Calculated properties

Crystal	Space group	System	Theory	Incompressibility [GPa]	expt.
trigonal InGa3Se4	No. 156	-	PET-OMAD-S+D3(BJ) (machine-learned potential)	37	-
MgCdZn2S4	Pm	-	PET-OMAD-S (machine-learned potential)	65	-
cubic Pt3Ge	No. 221	keeping the Pt3Sn lattice	PBEsol	162	-
tetragonal SrTaO2Se	No. 123	-	PET-OMat-S (machine-learned potential)	115	-
L12 Pd3Fe	-	-	revPBE	165	bulk modulus 188 GPa (atomically ordered cubic (Cu3Au type), single crystal, high-pressure single-crystal neutron diffraction)
trigonal Ru2NiGe2Si	No. 156	-	MACE-MPA-0 (machine-learned potential)	201	-
tetragonal YSc4N5	No. 139	-	PBEsol	199	-
cubic MgZnIn4N4F4	No. 216	-	SevenNet-0 (machine-learned potential)	83	-